First-principles data

cubic caesium tin bromide, +2.4% biaxial strain in the (111) plane by DFT-HSE06 -> theoretical band gap E_g 0.60 eV
MnP-type FeAs (Pnma), +2.4% biaxial strain in the (010) plane by DFT-PBE -> unit-cell parameter a 5.599 Å, b-axis length 3.210 Å, lattice parameter c 6.190 Å, ρ_calc 7.808 g/cm3, average nearest-neighbor distance 2.366 Å, shortest Fe–neighbor distance in the first coordination shell 2.366 Å [measured: FeAs (Pnma): a = 5.44, b = 3.371, c = 6.026 Å (diffraction, on the paper's own axes); unstrained FeAs (orthorhombic, Pnma): density 7.85 g/cm³]
Ti2N (R-3m) by PET-MAD-S 1.6 (machine-learned potential) -> bulk modulus B 167 GPa
brownmillerite Sr2In2O5 by DFT (LDA) -> theoretical band gap E_g 0.95 eV
SnO (tin(II) oxide), sheet, -0.5% biaxial strain in its plane by DFT (LDA) -> E_vac − E_CBM 3.28 eV
TiF2Cl2 (Cmmm) by DFT-r2SCAN (remark: doubtful) -> conduction-band effective mass 1.49 m_e
α-aluminum(III) oxide by RPBE -> isotropic shear modulus μ (Hill approximation) 146.6 GPa, Young's modulus E in the Hill approximation 360.4 GPa, elastic stiffness constant C11 431.2 GPa, elastic stiffness constant C12 136.7 GPa, elastic stiffness constant C13 102.2 GPa [measured: shear modulus 162 GPa (corundum), Young's modulus 390 GPa (99% Al2O3 ceramic), C11 494 GPa (sapphire, single crystal), C12 163 GPa (sapphire, single crystal), C13 113 GPa (corundum, single crystal, 298 K)]
InAlPSb (P-4m2), on the lattice of InAlAsSb by DFT-r2SCAN -> average nearest-neighbor distance 2.597 Å, average nearest-neighbor distance at the 4-coordinate P site 2.569 Å
In2Ga3TiSb6 (Pmm2) by DFT-PBE -> volume per atom 32.9 Å³ per atom
SnSi2Ge3 (Imm2), +1.2% biaxial strain in the (001) plane by DFT-PBE -> frequency of the lowest Γ-point optical mode (negative values denote imaginary frequencies) 65.75 cm⁻¹
CeAgCuGe2 (I-4m2), +1% biaxial strain in the (001) plane by PET-OMat-S (machine-learned potential) -> volume per atom 19.4 Å³ per atom
SnMgO2 (P4mm) by vdW-DF-cx -> formation energy from the elements -1.86 eV atom⁻¹
Mg2HfTiO6 (P4/mmm) by MACE-MPA-0 (machine-learned potential) (remark: without LO-TO splitting) -> maximum zone-center phonon frequency (no LO-TO splitting) 848 cm⁻¹
PbBeSSe (Pmm2) by DFT-PBEsol -> formation energy from the elements -0.44 eV atom⁻¹
CdNTe3 (C2/m) by PBE+D3(BJ) -> volume per atom 24.5 Å³ per atom
BaSi (barium monosilicide) (Cmcm) by DFT-PBEsol (remark: without LO-TO splitting) -> maximum zone-center phonon frequency (no LO-TO splitting) 349 cm⁻¹